Computed values

formula	space group	case	functional	remark	result	experimental value
CsCl-type CoTi(110) surface	-	10.5 Å thick layer	PBE	-	calculated band gap 0.00 eV	bulk CoTi (Pm-3m): band gap = 0 eV (a metal, no gap)
ferroelectric orthorhombic zirconium dioxide(010) surface	-	15.3 Å thick layer	MACE-MPA-0 (machine-learned potential)	-	surface energy γ 1.42 J/m²	ZrO2 (monoclinic, P21/c): mean surface energy = 1.9 J/m² (surface enthalpy, derived from calorimetric data)
InGaSTe	-	nanosheet	PBE	doubtful	E_vac − E_VBM 5.36 eV	-
hexagonal pentaniobium trisilicide	-	V(Nb)^0 defect (8-fold site), 32-atom simulation cell, Nb-rich chemical potentials	PBE	-	formation enthalpy 2.27 eV	-
In2GaS3	-	nanosheet	PBE+D3	doubtful	E_vac − E_VBM 6.08 eV	-
ordered Zr0.5Ti0.5O2	Pmc21	V(Ti)^0 defect, supercell size: 24 atoms	optB86b-vdW	-	net spin magnetisation per cell 2 μ_B; largest atomic spin magnetic moment 0.819 μ_B	-
TiNbO4	Pmn21	-	PBE	doubtful: it includes the strain energy of another functional's geometry	ΔEf -2.78 eV per atom	-
Ta2O5	Pbam	Zr substituting for Ta, 1 in 8	BLYP	-	calculated maximum bandgap in the neighbourhood of the Fermi energy 3.043 eV; calculated gap between the highest occupied and lowest unoccupied levels 0.000 eV	undoped Ta2O5 (Amm2): band gap = 4.0 eV (powder, diffuse reflectance)